Computed values

According to DFT-r2SCAN, V12O13 (R-3, no. 148) has a magnetic moment per atom of 0.00 μ_B/atom.

According to DFT-r2SCAN, Sc3WRu4(201) surface (P4/mmm, no. 123) has a WF of 4.17 eV.

At the DFT-r2SCAN level, Al7CrO12 (R-3, no. 148) shows a volume per atom of 8.7 A^3/atom.

At the DFT-r2SCAN level, WIr(001) surface (Pmma, no. 51) (remark: on the W side of (001), with the saddle 0.64 eV below the gas) shows a r2SCAN E_act for surface dissociation of H2O (gas-phase initial state) of 0.00 eV.

At the DFT-r2SCAN level, TiTa2Si6(331) surface (Cmcm, no. 63) shows a r²SCAN adsorption energy of H of -0.26 eV.

At the DFT-PBEsol level, Cs2In2Sb2As (P2_1/c, no. 14) shows an elastic shear modulus of 12 GPa and a Young's modulus of 30 GPa.

According to DFT-r2SCAN, ZnSnP2 (zinc tin phosphide) (Pmc2_1, no. 26) has a magnetic moment per atom of 0.00 μ_B/atom.

At the DFT-r2SCAN level, weberite-type La3TaO7 shows a crystal density of 7.14 g cm⁻³, an E_hull (compound itself excluded from the hull) of -52 meV/atom and a cohesive energy of 7.25 eV per atom.

At the DFT-PBEsol level, PbHfO3 (Pnma) shows a crystal density of 10.48 g cm⁻³ and an E_hull (compound itself excluded from the hull) of 17 meV/atom.

At the DFT-HSE06 level, PbSbTeSeI (R-3m) shows a calculated minimum direct band gap of 0.85 eV.

At the DFT-HSE06 level, MgZnAl2GeTe3 (Pc) shows a hole Fermi surface complexity factor (HSE06) of 1.7, a smallest principal hole effective mass (HSE06) of 0.17 m_e, a largest eigenvalue of the HSE06 hole effective mass tensor of 1.67 m_e, a minimum same-k energy spacing between the topmost valence band and the next near the valence band maximum in HSE06 of 0.34 eV, an assured hole Fermi surface complexity factor (HSE06) of 1.7 and an assured hole density-of-states effective mass (HSE06) of 0.58 m_e.

At the DFT-PBEsol level, Zr8C7Sb2 (P-3m1, no. 164) shows a magnetic moment per atom of 0.00 μ_B/atom.

According to DFT-r2SCAN, Cu21Mn3Si3O12(PO4)5 (P1, no. 1) has a volume per atom of 11.5 A^3/atom.

At the DFT (LDA) level, Ta6Ga2Ge9As (C2, no. 5) shows a volume per atom of 15.4 A^3/atom.

According to DFT-r2SCAN, Ni6IrPd (Fm-3m) has a calculated band gap Eg of 0.00 eV.

At the r2SCAN+rVV10 level, a neutral Se vacancy in CaSnSe2 (R-3m) (Se-rich) shows a defect formation enthalpy ΔHf of 3.33 eV.

According to DFT-r2SCAN, Sc6V26C27 (Pm-3m, no. 221) (remark: the magnetic order is undecided) has a highest magnetic moment on any atom of 0.19 μB, a saturation magnetization of 0.02 T, a magnitude of the spin polarization at the Fermi level of 2 % and a FM stabilisation energy against the most favourable competing order of -1 meV per magnetic atom.

According to DFT-r2SCAN, Ga2TaSbO8 (P2/c, no. 13) has a crystal density of 6.67 g cm⁻³, an E_hull (compound itself excluded from the hull) of 112 meV/atom and a cohesive energy of 5.33 eV per atom.

Experiment gives LaAlO3 (R-3c) a band gap of 5.6 eV (single crystal, optical measurement). Experiment gives LaAlO3 (perovskite, R-3c) a band gap of 5.6 eV and a density of 6.532 g/cm³ (from unit-cell volume). At the DFT-HSE06 level, cubic LaAlO3 (Pm-3m) shows a calculated minimum direct band gap of 5.03 eV, a calculated band gap in the presence of spin-orbit coupling of 4.87 eV, a crystal density of 6.59 g cm⁻³ and an E_hull (compound itself excluded from the hull) of -40 meV/atom.

At the NEVPT2 level, HgCdHf2O6 (R3) shows a Ni(II) ³T2 crystal-field band energy of 0.68 eV, a Ni²⁺ ³A_2 → ³T_1(F) transition energy of 1.18 eV and a Ni²⁺ ³A_2 → ³T_1(P) transition energy of 2.90 eV.

According to DFT-HSE06, BaSi2S5 (I-42m, no. 121) has a calculated band gap Eg of 4.23 eV.

At the DFT-HSE06 level, La2N2S (C2/c, no. 15) shows a calculated minimum direct band gap of 1.37 eV.

At the DFT-PBEsol level, Ni2InSn2Sb (R-3m, no. 166) shows an elastic shear modulus of 35 GPa and a Young's modulus of 94 GPa.

According to r2SCAN+U, CoVO3 (P-1, no. 2) has a formation energy of -2.00 eV per atom.

According to RPBE, marcasite-type cobalt ditelluride(120) surface has a RPBE adsorption energy of CH3 of 1.13 eV.

When ZnSiP2 (I-42d) is measured, the hole mass is 0.4 m_e. At the HSE06 with spin-orbit coupling where it matters, averaged at 300 K, over all directions level, ZnSiP2 (zinc silicon phosphide) (Pna2_1, no. 33) shows an average hole effective mass (HSE06) of 0.54 m_e.

At the DFT-r2SCAN level, the (100) surface of Si7O4N2 (P21) shows a surface energy per unit area of 1.86 J/m^2.

According to r2SCAN+rVV10, Y5GaTe4 (P-1, no. 2) has a formation energy of -1.48 eV per atom.

At the r2SCAN, against HSE06's band edges level, Be on Al's site in In5Ga2Al5TeS17 (P1) shows a donor depth below Ec of 1.99 eV.

At the HISS level, Cd4ZnS5 (R3m, no. 160) shows a calculated Eg (HISS) of 2.67 eV and a calculated smallest vertical gap relative to the band gap Eg, both from HISS of 0.00 eV.

According to the study of a defect (r2SCAN, against HSE06's band edges), H_{i} in stannite-type CZGS has a defect formation energy E_f (EF at midgap, most favorable chemical potentials) of 1.86 eV.

At the r2SCAN+rVV10 level, the (130) surface of Rb16K15InO8Cl16 (Cm) shows a surface energy per unit area of 0.24 J/m^2.